Crystal & Symmetry & System & experiment & Theory & Remark & Result \\
\hline
TaFeB & Pnma, No. 62 & - & - & r²SCAN & - & volume 11 Å³ per atom \\
CsCu3S2 & P-3m1, No. 164 & (0001) facet & - & r²SCAN & may be polar & surface energy 0.6 J/m² \\
garnet-type Li3Nd3W2O12 & - & - & - & r²SCAN & 4f levels left out & calculated band gap 3.7 eV \\
α-GaPO4 & P3_121, No. 152 & - & density 3.54 g/cm³ (trigonal (quartz form), X-ray density) & r²SCAN & - & density 3.55 g/cm³; cohesive energy 5.24 eV/atom \\
La2CrO6 & C2/c & - & band gap 2.39 eV (powder, diffuse reflectance absorption edge) & r²SCAN & - & calculated band gap 2.3 eV \\
spinel NiCo2S4 & - & - & - & r²SCAN & - & bulk modulus 135 GPa \\
Co8Ni23Ag & P4/mmm, No. 123 & - & - & r²SCAN & - & shear modulus 89 GPa; Young's modulus 233 GPa \\
NaPrO2 & I4_1/amd, No. 141 & - & - & HSE & 4f levels left out & calculated band gap 4.7 eV \\
Mn5Si3-type Zr5Si3 & - & - & - & r²SCAN & - & bulk modulus 133 GPa \\
Na2W2O7 & Cmc2_1, No. 36 & - & - & HSE06 (on a learned potential's structures, which DFT didn't relax again where its forces were small, with any size correction from that potential's own relaxations, and in HSE06's lattice) & here with no correction for the supercell's size & migration barrier for interstitial Cu along the easiest path, by HSE06 0.266 eV \\
Ca2Mg2P3 & C2/m, No. 12 & (10-1) facet & - & r²SCAN & - & ionization potential 3.6 eV \\
La3Pd4Ga4 & Immm & (114) surface & - & r²SCAN & - & surface energy 1.0 J/m² \\
V20Si3C8P & P422, No. 89 & non-spin-polarized & - & r²SCAN & - & density 6.06 g/cm³; cohesive energy 6.01 eV/atom; states at Fermi level 0.394 per eV per atom \\
Hf6Co23 & Fm-3m & - & - & r²SCAN & - & bulk modulus 181 GPa \\
SrMg3O4 & Pm-3m, No. 221 & (310) facet & - & r²SCAN & perhaps lowered by a distortion & surface energy 0.3 J/m² \\
Li4Cr3Ti3V2O16 & Cm & - & - & r²SCAN & - & volume 10 Å³ per atom \\
Ti3PtC2 & P6_3/mmc, No. 194 & - & - & r²SCAN & - & energy of formation -1.0 eV per atom \\
Mg3Te2Se & Cmc2_1, No. 36 & (100) facet & - & DD-RSH-CAM, as a correction to r2SCAN & - & ionisation energy by DD-RSH-CAM at the most stable face 7.00 eV; electron affinity by DD-RSH-CAM 2.95 eV \\
Pb2TmSbO6 & C2/c, No. 15 & - & - & r2SCANh & - & density 9.48 g/cm³; energy above competing phases 22 meV/atom \\
As2Te3 & P2_1/c, No. 14 & - & As2Te3 (C2/m): bulk modulus 24 GPa (powder, high-pressure X-ray diffraction) & r2SCAN+rVV10 & - & bulk modulus 20 GPa \\
Ba2SiSe4 & P21/m & (001) surface & - & r2SCAN+rVV10 & - & surface energy 0.5 J/m² \\
TiNiCu & I4mm, No. 107 & (103) facet & - & the study of adsorption in HSE06 (starting from r2SCAN's structures) & - & adsorption energy of N by HSE06 -2.55 eV \\
V36CrRh17C18 & P-6m2, No. 187 & non-spin-polarized & - & r²SCAN & - & density 7.84 g/cm³; cohesive energy 6.10 eV/atom; states at Fermi level 0.753 per eV per atom \\
rock-salt HfN & - & (100) facet & - & RPBE & on (100), O next to Hf, H to N & energy of H2O's fragments side by side in RPBE -0.37 eV \\
Hf2Mo2C3 & C2/m, No. 12 & (31-1) facet & - & r²SCAN & - & surface energy 2.0 J/m² \\
MnSiO3 & P21/c & (110) surface & - & r2SCAN+U & - & surface energy 0.8 J/m² \\
ordered BeSn0.5Si0.5As2 & I-4, No. 82 & vanadium-for-silicon substitution & - & r2SCAN, against HSE06's band edges & - & defect's acceptor level, above the valence-band top 0.28 eV; defect's deepest level, from the nearer band edge 0.28 eV; peak of the defect's emission 0.91 eV; defect's classical barrier to capture 1.65 eV \\
ZrCu & P21/m & - & - & r2SCAN+rVV10 & - & net moment 0.0 μB per atom \\
Y3O4Br & Cmcm & - & - & HSE & - & energy of formation -3.5 eV per atom \\
chalcopyrite AgAlS2 & I-42d, No. 122 & - & - & r²SCAN & - & binding energy of a hydrogen-like donor 62.6 meV; orbital radius of a hydrogen-like donor 15.2 Å; static permittivity that screens a point charge 7.6 \\
CdSb2O6 & P-31m, No. 162 & - & - & r²SCAN & - & density 6.47 g/cm³; energy above competing phases -49 meV/atom; cohesive energy 4.09 eV/atom \\
Zr15SiO32 & P1 & - & - & HSE & - & calculated band gap 5.4 eV \\